Computed values

Formula & Symmetry & Theory & Remark & ΔE$_{f}$ [eV per atom] & measured \\
\hline
orthorhombic ordered Mg$_{0.375}$Cd$_{0.375}$Zn$_{0.25}$O & Pmm2 & MACE-MPA-0 (machine-learned potential) & - & -1.8 & - \\
Sn3C2Ge & Cm & DFT (r2SCAN) & - & 0.7 & - \\
tetragonal PdAgCu$_{2}$ & P4/mmm & DFT (PBE) & - & 0.0 & - \\
orthorhombic IrSbSe & Pca2$_{1}$ & DFT (PBEsol) & - & -0.5 & - \\
cubic Cd$_{2}$Ru$_{2}$O$_{7}$ & Fd$\bar{3}$m & DFT (r2SCAN) & doubtful: it includes the strain energy of another functional's geometry & -1.2 & - \\
tetragonal Ge$_{2}$SnTiO$_{6}$ & P4/mmm & DFT (PBEsol) & - & -1.6 & - \\
tetragonal LaMn$_{4}$Al$_{8}$ & I4/mmm & PET-OMat-S (machine-learned potential) & - & -0.3 & - \\
buetschliite (K$_{2}$CaC$_{2}$O$_{6}$) & - & MACE-MPA-0 (machine-learned potential) & - & -2.2 & - \\
orthorhombic BaSrHfPbO$_{6}$ & Pmm2 & DFT (PBE) & - & -2.5 & - \\
rhombohedral PtNi & R$\bar{3}$m & SevenNet-0 (machine-learned potential) & - & 0.0 & PtNi (P4/mmm): formation enthalpy -19 kJ/mol, or -0.096 eV/atom (298 K, calorimetry) \\
Zr3N & P6322 & SevenNet-0 (machine-learned potential) & - & -1.0 & - \\
orthorhombic ordered Al$_{0.25}$In$_{0.25}$Ga$_{0.5}$P$_{0.75}$As$_{0.25}$ & Ima2 & PET-OMat-S (machine-learned potential) & - & -0.4 & - \\
Mo3RuCN3 & P3m1 & r2SCAN+rVV10 & - & -0.2 & - \\
orthorhombic Ag$_{3}$Cu$_{3}$Pb$_{2}$ & Pmm2 & RPBE & doubtful: it includes the strain energy of another functional's geometry & 0.3 & - \\
tetragonal La$_{2}$CoCuSb$_{4}$ & P$\bar{4}$m2 & DFT (PBEsol) & - & -0.7 & - \\
orthorhombic Ni$_{2}$GaPO$_{6}$ & Cmcm & PBE+U & - & -1.9 & - \\